DFT results

We ran DFT (PBEsol) on ordered GeZr$_{0.5}$Ti$_{0.5}$O$_{3}$ [Fm-3m, No. 225] (remark: doubtful) and found that its harmonic mean of the directional hole effective masses is 1.556 mₑ. We ran MACE-MPA-0 (machine-learned potential) on CuO$_{2}$Zn [R3m, No. 160] and found that its wavenumber of the lowest-lying optical phonon at the Brillouin zone centre (negative if imaginary) is 43.65 1/cm. When HfZr3O8 [C222] is calculated with DFT-LDA, the wavenumber of the lowest-lying optical phonon at the Brillouin zone centre (negative if imaginary) is 112.2 1/cm, the average electronic part of the relative permittivity is 4.397 and the long-wavelength refractive index n$_{∞}$ averaged over polarisation directions is 2.097. When ordered Ba$_{0.5}$Ca$_{0.5}$Ga$_{2}$ [Pmmm, No. 47] is calculated with DFT (PBEsol) (remark: doubtful: it includes the strain energy of another functional's geometry), the formation energy is -0.46 eV per atom. When MgMnTe2 [P3m1] (on the lattice of MgZnTe2) is calculated with LDA+U, the largest local magnetic moment (spin contribution) is 4.381 μ_B. We ran DFT (r2SCAN) on ordered Sr$_{0.5}$Ca$_{0.5}$RuO$_{3}$ [Imm2, No. 44] (uniaxially strained by -0.75% along [100]) and found that its mean atomic volume is 11.8 Å³/atom. When AuLaO$_{2}$ [P-6m2, No. 187] is calculated with SevenNet-0 (machine-learned potential) (remark: doubtful: it relaxed to a cell whose proportions differ from the given one's by over 8%), the mean atomic volume is 19.8 Å³/atom. We ran PET-MAD-S 1.6 (machine-learned potential) on CuGaS2 [R3m] and found that its formation energy is -0.55 eV per atom. When GaAlN2 [P3m1] (-2% biaxial strain in the (0001) plane) is calculated with GW (G0W0@PBE), the computed direct band gap is 4.396 eV. When HfMn2P [I41/amd] is calculated with DFT (PBE), the mean atomic volume is 13.3 Å³/atom. We ran DFT (PBEsol) on SbTe [Fm-3m, No. 225] (remark: doubtful) and found that its mean density of states in a window of roughly ±0.2 eV centred on E$_{F}$ is 0.669 states/eV per atom and its mean Fermi speed is 13.21 10⁵ m/s. When VReIrPt [Pmm2] (-4.5% biaxial strain in the (001) plane) is calculated with PET-MAD-S 1.6 (machine-learned potential), the mean atomic volume is 13.3 Å³/atom. When IrO2 [P42/mnm] is calculated with DFT (PBEsol), the a is 4.485 angstrom, the unit cell dimension c is 3.165 angstrom, the crystal density is 11.70 g/cc and the mean NN distance is 1.959 angstrom. Measurements on IrO2 (P42/mnm) find a = 4.49, c = 3.14 Å (rutile) and a density of 11.66 g/cm³ (tetragonal). When B2 NiSi is calculated with DFT (r2SCAN), the mean atomic volume is 11.0 Å³/atom. In experiments on NiSi (Pnma), the volume is 12.15 Å³/atom (diffraction). We ran DFT (PBEsol) on GeSi5N8 [R-3m] and found that its computed band gap is 2.37 eV. We ran LAK on AsS$_{4}$Ta [Cmmm, No. 65] and found that its mean density of states in a window of roughly ±0.2 eV centred on E$_{F}$ is 0.188 states/eV per atom. We ran DFT (PBEsol) on Be [P6$_{3}$/mmc, No. 194] and found that its K$_{0}$ is 124 GPa. As measured, it has a bulk modulus of 114 GPa (isotropic). When O$_{6}$Pb$_{2}$SnTi [Fm-3m, No. 225] is calculated with PBEsol+U (remark: doubtful), the harmonic mean of the directional hole effective masses is 1.548 mₑ. When Li2SiO3 [Cmc21] (-3.6% biaxial strain in the (001) plane) is calculated with DFT-LDA, the m$_{e}$* is 0.57 mₑ. When ordered Si$_{0.5}$Ge$_{0.5}$ [Imm2, No. 44] is calculated with DFT (PBEsol), the crystal density is 3.930 g/cc, the mean NN distance is 2.389 angstrom, the a is 3.924 angstrom, the b-axis lattice constant is 3.924 angstrom, the unit cell dimension c is 27.63 angstrom and the average Si-site bond length (4 nearest neighbors) is 2.386 angstrom. When AlB$_{4}$N$_{4}$P [Cm, No. 8] (under 7.5 GPa pressure) is calculated with rev-vdW-DF2, the mean atomic volume is 9.1 Å³/atom. When FeMoP [Pnma, No. 62] (uniaxially strained by +1.5% along [001]) is calculated with PET-OMAD-S (machine-learned potential), the mean atomic volume is 11.9 Å³/atom. We ran DFT-LDA on rock-salt AgCl [Fm-3m, No. 225] (+1% (001) biaxial strain) and found that its low-frequency dielectric constant is 12.0. Experiment gives unstrained AgCl (Fm-3m) a static permittivity of 11.15 (298 K). When Ba$_{3}$O$_{9}$SrTa$_{2}$ [P-3m1, No. 164] (-2% (11-20) biaxial strain) is calculated with SevenNet-l3i5 (machine-learned potential), the mean atomic volume is 15.7 Å³/atom. In experiments on unstrained Ba3O9SrTa2 (P63/mmc), the volume is 16.34 Å³/atom (diffraction).